crystal; symmetry; case; experimental value; theory; remark; volume per atom [Å3/atom]
SnAl2O4; Cmcm; -; -; r²SCAN; -; 10.6
C6H16Al2Cl4N2; P-1, triclinic; +0.5% uniaxial strain along [010]; -; rVV10; -; 11.1
manganese aluminum (MnAl); P4/mmm, tetragonal; +3% uniaxial strain along [110]; -; OFR2; doubtful: the cell isn't fully relaxed; 13.1
TiNiSi3; Cmmm, orthorhombic; -; -; GGA-PBEsol; -; 14.0
HfGeN2O; I4mm, tetragonal; -; -; MS-B86bl; -; 15.4
Cd2Zn3S2Te3; R3m, rhombohedral; -1% biaxial strain in the (0001) plane; -; PET-OMat-S+D3(BJ) (machine-learned potential); -; 26.6
Mn6PtAl; Pm-3; -; -; r²SCAN; -; 15.2
ScZr2NbC4; Imma, orthorhombic; -; -; PET-OMAD-S (machine-learned potential); -; 12.1
VCu3; P63/mmc, hexagonal; -; -; GGA-PBEsol; -; 12.1
W4Ag; I4/m, tetragonal; -; -; r²SCAN; -; 16.2
PuGe3; P4/mmm; -; -; GGA-PBEsol; -; 18.2
silicon(IV) selenide (SiSe2); Ibam, orthorhombic; at 6 GPa; SiSe2 (Ibam) at ambient pressure: volume 28.25 Å³/atom (diffraction); rev-vdW-DF2; -; 22.2
TaNbWMo; F-43m; +1.5% uniaxial strain along [001]; -; r²SCAN; -; 16.8
Cr3NiN; P-4m2, tetragonal; -; -; r²SCAN; -; 10.4
NaGaAs; C2/m, monoclinic; -; -; r²SCAN; -; 23.1
L21 MnPd2In; -; -; -; DFT-LDA; -; 15.1
MnFe7; Fm-3m, cubic; -; -; r2SCAN+rVV10; -; 12.3
antiferroelectric lead zirconium oxide; -; +1% biaxial strain in the (001) plane; unstrained PbZrO3 (Pbam): volume 14.27 Å³/atom (100 K, diffraction); r²SCAN; -; 14.6
Ti2Ag3; I4/mmm, tetragonal; -; -; r²SCAN; -; 17.2
potassium bisulfide (KHS); Pmm2, orthorhombic; -; -; rev-vdW-DF2; -; 20.6
Pb5Se4Te; P-3m1; -; -; GGA-PBEsol; -; 36.3
Cu2SnAs2; I-42d, tetragonal; -; -; r²SCAN; -; 20.5
V6WFe; Amm2; +0.5% biaxial strain in the (001) plane; -; r²SCAN; -; 13.1
BaTiO3; I4/m; -; BaTiO3 (R3m): volume 12.84 Å³/atom (diffraction); MACE-MPA-0 (machine-learned potential); -; 15.8
MgIn2CdCl6; R3; -; -; r²SCAN; -; 25.9
iridium(IV) sulfide (IrS2); R-3m, rhombohedral; -; IrS2 (Pnma): volume 16.54 Å³/atom (diffraction); r2SCAN+D3(BJ); -; 18.6
Sr2IrCoSi2; P-4m2, tetragonal; -; -; MS-PBEl; -; 24.3
V3NiN; Pm-3m, cubic; -; -; HSE; -; 11.2
Nb4CrMoB4; P4/m; -; -; r2SCAN+rVV10; -; 11.8
FeRuZn6; Cmcm, orthorhombic; -; -; r²SCAN; -; 13.3
Sr2RuAlO6; Fm-3m; +2% biaxial strain in the (001) plane; -; r²SCAN; not the ground state; 11.7
La2Cu2Au3; C2/m, monoclinic; at 2 GPa; -; r²SCAN; -; 20.5